formula, space group, system, theory, remark, result, experimental value
Ca₃Cr₂O₇, I4/mmm, -, r2SCAN+rVV10, not the ground state, density of electronic states g(E) within roughly 0.4 eV on either side of the Fermi level 0.386 states/eV per atom; degree of spin polarisation around EF 99.88 %; maximum spin magnetic moment on a single atom 1.935 μ_B, -
Bi2SbS2, C2/m, +1.5% biaxial strain in the (001) plane, HSE06, -, cell parameter a 11.81 angstrom; b lattice parameter 4.240 angstrom; length of lattice vector c 12.81 angstrom; crystallographic density Dx 6.865 g/cm^3; average distance from each atom to its closest neighbor 2.620 angstrom; shortest bond length from Sb to its first coordination sphere 2.815 angstrom, -
Co₄Cu₅, I4/mmm, -, MACE-MPA-0 (machine-learned potential), -, average volume per atom 11 Å³ per atom, -
Hf₅In₃, Cmmm, -, PBEsol, -, E_f -0.2 eV per atom, -
Mg₅HgS₄Te₂, P3m1, -, MACE-MPA-0+D3(BJ) (machine-learned potential), -, single-crystal elastic constant C44 8.16 GPa; Poisson's ratio (Hill) 0.389; polycrystalline longitudinal sound velocity 4.069 km s⁻¹; isotropic aggregate VS 1.733 km s⁻¹; Debye temperature (elastic) 195.8 K, -
C₁₈H₁₄O₂Se₂, P-1, under an applied pressure of 4 GPa, rVV10, -, lowest ω_opt(Γ) (< 0 if imaginary) 60.13 cm-1, -
HfScCu₂Si₂, P2₁/m, (100) plane strained biaxially by +1.2%, r2SCAN, -, average volume per atom 16 Å³ per atom, -
WO₃, P-42₁m, -2.4% axial strain along [001] at fixed cross-section, PBEsol, doubtful, average electron effective mass 0.36 m_e, "unstrained WO3 (P21/c): electron mass 0.9 m_e (298 K, approximate value)"
chalcopyrite ZnGeAs₂, -, under an applied pressure of 2 GPa, PBEsol, -, average electron effective mass 0.02 m_e, -
Ag₄PdCu₃, C2/m, -, r2SCAN, -, average of the 12 shortest interatomic distances from the Pd site 2.766 angstrom, -
TaIr₃, I4/mmm, -, MACE-MPA-0 (machine-learned potential), -, B0 373 GPa, -
Mg₂Ni, Fm-3m, -, CHGNet 0.3.0 (machine-learned potential), -, average volume per atom 19 Å³ per atom, Mg2Ni (P6222): volume 17.25 Å³/atom (diffraction)